Calculated properties

As measured, F6 K1 U1 (C2/m) has a formation enthalpy of -2715 kJ/mol (298.15 K, solution calorimetry).
Q: What does DFT (PBEsol) give for F6 K1 U1 in R-3?
A: The enthalpy of formation is -3.37 eV atom⁻¹.

Experiment gives Cu5 S7 Sn2 (C2) an optical gap of 1.45 eV (film, 298 K, slight Cu2-xS impurity, Tauc plot).
Task: estimate the WC result for Cu5 S7 Sn2 in C2 (+2.4% equibiaxial strain in (100), other strain components zero).
Answer: calculated band-gap energy 0.00 eV

Task: estimate the r2SCAN+SOC result for Lu3 N2 Sn2 Ti1 in P3m1.
Answer: density of states within about 0.2 eV of the Fermi energy 0.401 states/eV per atom

Task: estimate the HSE03 result for a 2D sheet of Pt2 S1 Se3.
Answer: calculated direct gap Eg,dir 2.150 eV

Q: What does LAK give for MgPd2Ga in Fm-3m?
A: The density of states within about 0.2 eV of the Fermi energy is 0.386 states/eV per atom and the avg. Fermi velocity vF is 9.018 10⁵ m/s.

Task: estimate the DFT (LDA) result for Fe6Sc2N in P4/mmm.
Answer: density of states within about 0.2 eV of the Fermi energy 0.791 states/eV per atom, spin polarization ratio near the Fermi energy -37.30 % and maximum local spin moment 1.829 Bohr magnetons

Q: What does DFT (r2SCAN) give for Fe4 O13 Sb5 in P-1 (remark: not the ground state)?
A: The density ρ is 5.385 g/cm³, the nearest-neighbor distance averaged over all atoms is 1.959 Å, the lattice parameter along the a axis is 9.266 Å, the lattice parameter b is 9.276 Å, the lattice constant c is 9.420 Å and the average Sb-site bond length (3 nearest neighbors) is 1.976 Å.

Task: estimate the PET-OMat-S (machine-learned potential) result for Al2 Fe3 Sn1 in P-3m1.
Answer: second-order elastic constant C44 73.54 GPa, Hill-averaged Poisson ratio 0.281, isotropic aggregate VP 5.997 km/s, transverse sound velocity vt of the polycrystalline aggregate 3.312 km/s and Debye temperature (elastic) 467.7 K